First-principles data

We ran DFT (LDA) on B$_{4}$Fe$_{3}$LaO$_{12}$ in R32 (remark: not the ground state; doubtful: it includes the strain energy of another functional's geometry) and found that its heat of formation is -2.35 eV per atom.
We ran PET-OMat-S (machine-learned potential) on WMoO$_{6}$ (tungsten molybdenum oxide) in P4/mmm and found that its Voigt–Reuss–Hill shear modulus is 127.3 GPa, its modulus of elasticity (Hill average) is 316.8 GPa, its elastic tensor component C$_{11}$ is 561.9 GPa, its elastic tensor component C$_{12}$ is 29.42 GPa, its elastic tensor component C$_{13}$ is 28.07 GPa and its elastic tensor component C$_{33}$ is 561.4 GPa.
We ran DFT-PBEsol on the La-Mg-Tl compound La$_{2}$MgTl in Fm$\bar{3}$m and found that its mean density of states in a window of roughly ±0.2 eV centred on E$_{F}$ is 0.972 states/eV per atom and its average electron speed at the Fermi level is 2.388 10⁵ m/s.
When the Ca-Mg-Bi compound CaMg$_{2}$Bi$_{2}$ in P$\bar{3}$m1 is calculated with RPBE, the calculated band-gap energy is 0.38 eV.
When a 2D form of PbO (lead oxide) (in-plane uniaxial ε = -1.5%, ⊥ shortest lattice translation) is calculated with HSE06@PBE, the electron affinity χ is 1.85 eV.
When Pb$_{2}$HgSn$_{2}$Te$_{5}$ (lead mercury tin telluride) in P4mm (+2% (001) biaxial strain) is calculated with PET-OMAD-S (machine-learned potential), the E$_{strain}$ is 7.331 meV/atom and the mean in-plane normal stress in the tension-positive convention is 1.912 GPa.
We ran DFT-PBE on TiO2-II in Pbcn and found that its min. optical phonon freq. at Γ (imag. as negative) is 132.2 cm⁻¹, its relative permittivity ε$_{r}$ (electronic contribution, averaged over directions) is 7.439 and its mean long-wavelength refractive index is 2.727. Experimentally, TiO2 (phase not stated) has a refractive index of 2.7 (in the visible). Experimentally, TiO2 (rutile, P42/mnm) has an electronic permittivity of 7.
We ran PBE+D3(BJ) on TaPtSe$_{4}$ (tantalum platinum selenide) in C2/m (1 GPa) and found that its longest Ta bond length in the first coordination shell is 2.593 Å and its relative change in volume ΔV/V$_{0}$ is -2.365 %.
When Ru3Co in Pmm2 is calculated with BLYP, the mean density of states in a window of roughly ±0.2 eV centred on E$_{F}$ is 1.121 states/eV per atom, the average electron speed at the Fermi level is 3.620 10⁵ m/s, the spin polarization around the Fermi energy is -0.86 % and the maximum local spin moment is 0.741 Bohr magnetons.
When the Co-Pd-Pt-Ni compound Co$_{2}$PdPtNi$_{2}$ in P3m1 (uniaxially strained by +1.6% along [0001], zero transverse strain) is calculated with DFT-PBEsol, the ⟨d$_{NN}$⟩ is 2.492 Å, the minimum first-shell coordination distance d$_{min}$ of Pt is 2.607 Å and the longest Pt bond length in the first coordination shell is 2.682 Å.
When Hf$_{4}$Ni$_{7}$Ge$_{6}$ (hafnium nickel germanide) in Im$\bar{3}$m (+1.5% (001) biaxial strain) is calculated with DFT-PBEsol, the V/N is 14.2 Å³ per atom.
When HfO$_{8}$Si$_{3}$ in P3m1 is calculated with DFT-r2SCAN, the heat of formation is -3.12 eV per atom.
We ran DFT-PBE on Pt$_{8}$In$_{2}$Se (platinum indium selenide) in P4/mmm and found that its V/N is 17.3 Å³ per atom.
We ran vdW-DF-C09 on TiNb$_{7}$N$_{8}$ (titanium niobium nitride) in Pmmm and found that its mean density of states in a window of roughly ±0.4 eV centred on E$_{F}$ is 0.475 states/eV per atom.
When PtPdGeSi in P21/m (+0.5% biaxial strain in the (100) plane) is calculated with TPSS, the V/N is 15.7 Å³ per atom.
We ran PBE+U on O$_{10}$S$_{3}$V$_{2}$ in C2/c and found that its net spin moment is 0.27 μ_B/atom.
We ran DFT-PBE on LiCoF$_{4}$ (lithium cobalt fluoride) in P2$_{1}$/c and found that its maximum local spin moment is 3.016 Bohr magnetons. When it is measured, the ordered moment is 3.62 μB (for Co, at 2 K, by neutron diffraction, on a powder).
When HfTe$_{2}$ (hafnium telluride) in P$\bar{3}$m1 is calculated with optB88-vdW, the mean density of states in a window of roughly ±0.2 eV centred on E$_{F}$ is 0.161 states/eV per atom and the average electron speed at the Fermi level is 3.602 10⁵ m/s.
When the Fe-Mn-Ni compound FeMnNi in P3m1 is calculated with PET-OMat-S (machine-learned potential), the Voigt–Reuss–Hill shear modulus is 107.2 GPa, the modulus of elasticity (Hill average) is 249.2 GPa, the elastic tensor component C$_{11}$ is 291.9 GPa, the elastic tensor component C$_{12}$ is 52.09 GPa, the elastic tensor component C$_{13}$ is 15.58 GPa and the elastic tensor component C$_{33}$ is 356.9 GPa. In the lab, FeMnNi (alloy, Fm-3m) shows a shear modulus of 76.1 GPa (293 K).
We ran CHGNet 0.3.0 (machine-learned potential) on NiAs-type NiS (applied [11$\bar{2}$0]–[1$\bar{1}$00] shear of +2.4%) and found that its min. optical phonon freq. at Γ (imag. as negative) is -144.8 cm⁻¹.
When AlBN$_{2}$ in R3m ((0001) plane strained biaxially by +2%, remaining dimensions unchanged) is calculated with DFT-PBE, the CBM effective mass is 0.43 m0.
When Al$_{3}$AsPSb in P3m1 is calculated with PET-OMat-S (machine-learned potential), the Voigt–Reuss–Hill shear modulus is 34.41 GPa, the modulus of elasticity (Hill average) is 87.13 GPa, the elastic tensor component C$_{11}$ is 110.4 GPa, the elastic tensor component C$_{12}$ is 36.66 GPa, the elastic tensor component C$_{13}$ is 34.68 GPa and the elastic tensor component C$_{33}$ is 126.4 GPa.
We ran DFT-PBE on La$_{2}$MoSbSe$_{2}$ in P$\bar{4}$m2 (2 GPa) and found that its relative change in volume ΔV/V$_{0}$ is -2.787 %.
When a 2D form of In$_{6}$SSe$_{5}$ is calculated with DFT (LDA), the electron affinity χ is 4.59 eV.